DFT results

crystal; symmetry; case; functional; volume [Å³ per atom]; experimental value
Na2Te; Fm-3m; -; PW91; 32.8; volume = 32.60 Å³/atom (diffraction)
InGaAlP3; P3m1; +1.6% uniaxial strain along [0001]; LDA; 21.7; -
face-centered cubic Ir; -; -; r²SCAN; 14.2; volume = 14.15 Å³/atom (diffraction)
cubic Laves phase HfNi2; -; -; LDA; 12.9; volume = 13.72 Å³/atom (diffraction)
2H-GaP; -; -; PET-OMAD-S (machine-learned potential); 20.1; GaP (F-43m): volume = 20.24 Å³/atom (diffraction)
GaBP2; P3m1; (0001) plane strained biaxially by +3%; PBEsol+D3; 16.5; -
rock-salt NbC; Fm-3m; at 7.5 GPa; PBE; 11.0; NbC (Fm-3m) at ambient pressure: volume = 11.16 Å³/atom (diffraction)
Ir2RhPt; I4/mmm; -; r²SCAN; 14.3; -